How well do first-principles methods describe C6H14AgClN2O4 (P21/m)?

Volume
- calculated, r2SCAN+rVV10: 8.6 Å³/atom
- expt.: 9.09 Å³/atom (150 K, diffraction)